Calculated properties

Within DFT-PBEsol, monoclinic Pt4Sr5 (C2/m) is found to have a density of electronic states g(E) within roughly 0.2 eV on either side of the Fermi level of 0.383 states/eV per atom.
orthorhombic In3Ni5 (Cmmm) (+1.6% biaxial strain in the (010) plane, other dimensions held) was studied in DFT (r2SCAN), where its density of electronic states g(E) within roughly 0.2 eV on either side of the Fermi level equals 0.582 states/eV per atom, its total energy per atom referenced to zero strain equals 7.042 meV per atom and its mean biaxial stress (tension positive) equals 4.868 GPa.
Within DFT-PBEsol, monoclinic CuPt3Co3 (Cm) (+4.5% shear strain between [001] and [010]) is found to have a density of electronic states g(E) within roughly 0.2 eV on either side of the Fermi level of 0.990 states/eV per atom, a spin polarization near EF of -60.37 %, a maximum atom-resolved spin moment of 1.862 Bohr magnetons, a total energy per atom referenced to zero strain of 10.52 meV per atom and a shear stress component of 5.822 GPa.
Within DFT-PBEsol, tetragonal In2CuPt2MnTi2 (P-4m2) is found to have a density of electronic states g(E) within roughly 0.2 eV on either side of the Fermi level of 0.789 states/eV per atom, a spin polarization near EF of -16.21 %, a modulus of rigidity (Hill average) of 30.50 GPa, a polycrystalline Young's modulus (Hill) of 84.41 GPa, an elastic stiffness constant C11 of 202.4 GPa and an elastic stiffness constant C12 of 41.01 GPa.
Within DFT (r2SCAN), WCu3 (Fm-3m) (-1.2% biaxial strain in the (001) plane) (remark: doubtful: the average over energy may be far from the value at the Fermi level itself, and can even change the other way) is found to have a density of electronic states g(E) within roughly 0.2 eV on either side of the Fermi level of 0.560 states/eV per atom.
Within DFT (r2SCAN), hexagonal TiS (P63/mmc) is found to have a density of electronic states g(E) within roughly 0.2 eV on either side of the Fermi level of 0.630 states/eV per atom, a mean Fermi velocity ⟨vF⟩ of 2.686 10⁵ m/s, a modulus of rigidity (Hill average) of 90.73 GPa, a polycrystalline Young's modulus (Hill) of 225.2 GPa, an elastic stiffness constant C11 of 202.2 GPa and an elastic stiffness constant C12 of 100.0 GPa.
Within TPSS, Mg6MnAs2 (P-62m) (+1.5% uniaxial strain along [0001]) is found to have a density of electronic states g(E) within roughly 0.2 eV on either side of the Fermi level of 0.546 states/eV per atom, a spin polarization near EF of -56.58 % and a maximum atom-resolved spin moment of 3.596 Bohr magnetons.
MgSc2Ni (P4/mmm) was studied in DFT (r2SCAN), where its density of electronic states g(E) within roughly 0.2 eV on either side of the Fermi level equals 0.725 states/eV per atom and its mean Fermi velocity ⟨vF⟩ equals 4.312 10⁵ m/s.
Within DFT (LDA), tetragonal PdTa4 (I4/m) is found to have a density of electronic states g(E) within roughly 0.2 eV on either side of the Fermi level of 0.895 states/eV per atom.
orthorhombic Hg4Sr2Ba (Immm) (-4.5% biaxial strain in the (001) plane) was studied in hybrid DFT (HSE06), where its density of electronic states g(E) within roughly 0.2 eV on either side of the Fermi level equals 0.588 states/eV per atom, its total energy per atom referenced to zero strain equals 14.71 meV per atom and its mean biaxial stress (tension positive) equals -1.723 GPa.
Within hybrid DFT (HSE06), Sc4PbAsTe2 (P2/m) is found to have a density of electronic states g(E) within roughly 0.2 eV on either side of the Fermi level of 0.311 states/eV per atom, a modulus of rigidity (Hill average) of 43.80 GPa, a polycrystalline Young's modulus (Hill) of 109.0 GPa, a VRH Poisson's ratio of 0.244, a polycrystalline longitudinal sound velocity of 4.603 km/s and a polycrystalline transverse sound velocity of 2.677 km/s.
Within hybrid DFT (HSE06), Co5CuP (P4/mmm) is found to have a density of electronic states g(E) within roughly 0.2 eV on either side of the Fermi level of 0.297 states/eV per atom, a spin polarization near EF of -25.11 % and a maximum atom-resolved spin moment of 2.090 Bohr magnetons.
Within DFT-PBEsol, rhombohedral AgPtF6 (R-3) (+2% uniaxial strain along [1-100]) is found to have a density of electronic states g(E) within roughly 0.2 eV on either side of the Fermi level of 0.975 states/eV per atom, a total energy per atom referenced to zero strain of 0.010 meV per atom and a uniaxial stress σ (positive in tension) of 0.371 GPa.
tetragonal Pt5ScSb (P4/mmm) (at 4.5 GPa) was studied in WC, where its density of electronic states g(E) within roughly 0.2 eV on either side of the Fermi level equals 0.160 states/eV per atom.
Within r2SCAN+D3(BJ), tetragonal Cu2Y2Cd (P4/mbm) is found to have a density of electronic states g(E) within roughly 0.2 eV on either side of the Fermi level of 0.827 states/eV per atom.
orthorhombic GaFeSi2 (Cmcm) was studied in DFT-PBEsol, where its density of electronic states g(E) within roughly 0.2 eV on either side of the Fermi level equals 0.406 states/eV per atom.
Within LDA+SOC, cubic AlNi4U (F-43m) (+3% biaxial strain in the (001) plane, other dimensions held) is found to have a density of electronic states g(E) within roughly 0.2 eV on either side of the Fermi level of 1.398 states/eV per atom, a total energy per atom referenced to zero strain of 29.15 meV per atom and a mean biaxial stress (tension positive) of 11.24 GPa.
Within LAK, hexagonal ordered Ti2Al0.5Ga0.5C (P-6m2) is found to have a density of electronic states g(E) within roughly 0.2 eV on either side of the Fermi level of 0.329 states/eV per atom.
monoclinic Pd3Se4 (C2/m) was studied in GAM, where its density of electronic states g(E) within roughly 0.2 eV on either side of the Fermi level equals 0.484 states/eV per atom.
orthorhombic Cr3C2 (Cmcm) was studied in DFT-PBEsol, where its density of electronic states g(E) within roughly 0.2 eV on either side of the Fermi level equals 0.703 states/eV per atom.
cubic GaFePdHf (F-43m) was studied in optB88-vdW (remark: not the ground state), where its density of electronic states g(E) within roughly 0.2 eV on either side of the Fermi level equals 0.466 states/eV per atom, its mean Fermi velocity ⟨vF⟩ equals 3.559 10⁵ m/s, its spin polarization near EF equals 52.02 % and its maximum atom-resolved spin moment equals 1.019 Bohr magnetons.
tetragonal GaAl2ZnLa (I4mm) was studied in hybrid DFT (HSE06), where its density of electronic states g(E) within roughly 0.2 eV on either side of the Fermi level equals 0.171 states/eV per atom.
D019 Fe3Ge (P63/mmc) was studied in BEEF-vdW, where its density of electronic states g(E) within roughly 0.2 eV on either side of the Fermi level equals 0.621 states/eV per atom, its spin polarization near EF equals -24.06 % and its maximum atom-resolved spin moment equals 2.239 Bohr magnetons. In experiments on Fe3Ge (P63/mmc), the ordered moment is 2 μB (hexagonal kagome, Mn3Sn type, for Fe).
Within hybrid DFT (HSE06), orthorhombic NiZrSi3 (Cmmm) is found to have a density of electronic states g(E) within roughly 0.2 eV on either side of the Fermi level of 0.165 states/eV per atom, a modulus of rigidity (Hill average) of 105.5 GPa, a polycrystalline Young's modulus (Hill) of 260.0 GPa, a VRH Poisson's ratio of 0.232, a polycrystalline longitudinal sound velocity of 7.588 km/s and a polycrystalline transverse sound velocity of 4.483 km/s.
tetragonal Zn8Mg (I4/mmm) was studied in hybrid DFT (HSE06), where its density of electronic states g(E) within roughly 0.2 eV on either side of the Fermi level equals 0.276 states/eV per atom.
Within MS0, tetragonal Ni3VSe4 (P-42m) (+1% biaxial strain in the (001) plane) is found to have a density of electronic states g(E) within roughly 0.2 eV on either side of the Fermi level of 1.004 states/eV per atom.
Within hybrid DFT (HSE06), hexagonal Au2Nb (P6/mmm) (-1.5% biaxial strain in the (11-20) plane) is found to have a density of electronic states g(E) within roughly 0.2 eV on either side of the Fermi level of 0.203 states/eV per atom.
monoclinic HfSnSSe3 (Pm) (on the lattice of SnTiSSe3) was studied in DFT (r2SCAN), where its density of electronic states g(E) within roughly 0.2 eV on either side of the Fermi level equals 0.127 states/eV per atom.
Within PBEsol+SOC, UNi4In (F-43m) is found to have a density of electronic states g(E) within roughly 0.2 eV on either side of the Fermi level of 1.506 states/eV per atom and a maximum atom-resolved spin moment of 0.048 Bohr magnetons.
Within SCAN, cubic perovskite FeSrO3 is found to have a density of electronic states g(E) within roughly 0.2 eV on either side of the Fermi level of 0.165 states/eV per atom, a spin polarization near EF of 13.16 % and a maximum atom-resolved spin moment of 3.374 Bohr magnetons. In experiments on it, the ordered moment is 2.96 μB (cubic perovskite, single crystal, for Fe, 2 K, single-crystal neutron diffraction).
Within WC, orthorhombic Zn3Pt5 (Cmmm) (-2% uniaxial strain along [001]) is found to have a density of electronic states g(E) within roughly 0.2 eV on either side of the Fermi level of 0.559 states/eV per atom.
Within HSEsol, monoclinic Ga2AgCuW4 (Pm) (+1.5% biaxial strain in the (001) plane) is found to have a density of electronic states g(E) within roughly 0.2 eV on either side of the Fermi level of 0.326 states/eV per atom, a total energy per atom referenced to zero strain of 6.014 meV per atom and a mean biaxial stress (tension positive) of 4.043 GPa.